First-principles data

| compound | space group | functional | remark | result | experiment |
|---|---|---|---|---|---|
| B2 IrAl | Pm-3m | revPBE | - | unit-cell parameter a 3.027 angstrom | a = 2.987 Å (B2, Ir-rich, nominal 49 at.% Al, powder metallurgy alloy, XRD) |
| NaCl-type strontium telluride | - | vdW-DF-cx | - | unit-cell parameter a 6.628 angstrom | a = 6.66 Å (cF8) |
| tetragonal bismuth oxyiodide | P4/nmm | HSE06+D3 | - | top Γ-point phonon frequency ν_max with the long-range dipole-dipole (LO-TO) correction 523 cm^-1 | - |
| lanthanum hexaboride | Pm-3m | DFT (PBE) | - | volume 10.2 Å³ per atom | volume = 10.26 Å³/atom (diffraction) |
| chalcopyrite copper aluminum disulfide | - | r2SCAN meta-GGA | - | unit-cell parameter a 5.295 angstrom; unit cell dimension c 10.485 angstrom | a = 5.323 Å |
| Heusler Pd2ZrAl | - | MACE-MPA-0 (a learned potential that was trained on PBE), at its own relaxed structure and not DFT's | - | volume 17.0 Å³ per atom | - |
| calcite-type cadmium carbonate | - | PET-MAD (a learned potential that was trained on r2SCAN), at its own relaxed structure and not DFT's | - | formation energy -1.51 eV atom⁻¹ | formation enthalpy = -178.2 kcal/mol (298 K) |
| cesium dysprosium cadmium selenide (CsDyCdSe3) | Cmcm | PBE+D3 | 4f levels left out | calculated band gap 2.13 eV | band gap = 2.51 eV (single crystal, (001) face) |